Simulation summary

| Crystal | Space group | Case | Functional | Remark | net magnetization [Bohr magnetons per atom] | experiment |
|---|---|---|---|---|---|---|
| VMoO5 (vanadium molybdenum oxide) | #85 | - | PBEsol | doubtful: the cells may differ in a second way, such as a distortion that only some of them made, so their differences needn't come from the stated change | 0.09 | - |
| EuGeN2 | #156 | +1% biaxial strain in the (0001) plane | PBEsol | - | 1.67 | - |
| Ti2VSnSe8 (titanium vanadium tin selenide) | #164 | - | LDA | - | 0.00 | - |
| CsFeSnO4 (cesium iron tin oxide) | #44 | - | PBE+U | - | 0.00 | - |
| CdMnVO4 (cadmium manganese vanadium oxide) | #63 | - | r2SCAN | - | 0.57 | - |
| EuY3Pd4Ge4 (europium yttrium palladium germanide) | #59 | - | PBE+U | - | 0.58 | - |
| cubic perovskite SrFeO3 | - | spins ferromagnetic | PW91 | - | 0.69 | SrFeO3 (Pm-3m): saturation moment per atom = 0.7 μB (in a saturating field, 4 K, pulsed-field magnetization along [111]) |
| CsVMo2O8 (cesium vanadium molybdenum oxide) | #164 | - | SCAN | - | 0.17 | - |
| HfTi2VO8 (hafnium titanium vanadium oxide) | #8 | +1.5% biaxial strain in the (001) plane | PBE | - | 0.08 | - |
| Mn2CoAu | P4/mmm | +3.6% shear strain between [110] and [001] | PBEsol | not the ground state | 2.20 | - |
| ZrCrN2 (zirconium chromium nitride) | #166 | - | LDA | - | 0.50 | - |
| intermetallic MnFeCo2 | #99 | - | LDA | doubtful | 0.63 | - |
| V4Al13Ge4 (vanadium aluminum germanide) | #216 | - | PBE | - | 0.00 | - |
| intermetallic RuFeAl2 | #123 | at 2 GPa | PBE | doubtful | 0.22 | - |
| VNbO4 | I-4m2 | +1% biaxial strain in the (100) plane | PBE | - | 0.31 | - |
| CoPtCu6 | P-6m2 | - | PBEsol | - | 0.18 | - |
| Cr3MnSe4 | P2/m | +3.6% uniaxial strain along [100] | r2SCAN | - | 0.10 | - |
| intermetallic Ir2CoSn7 | #139 | - | PBE | - | 0.00 | - |
| RuCo3Si4 (ruthenium cobalt silicide) | #146 | - | PBEsol | - | 0.05 | - |
| Mn11ZnO16 | C2 | - | r2SCAN | - | 0.18 | - |
| YCrO3 | Pnma | -1% biaxial strain in the (001) plane | WC | not the ground state | 0.60 | - |
| rock-salt NiO | - | - | TPSS | not the ground state | 0.97 | - |
| La2NiO4 | Fmmm | - | vdW-DF-cx | - | 0.00 | - |
| intermetallic GdLiAl3 | #107 | on the lattice of GdCuAl3 | PBEsol | - | 1.41 | - |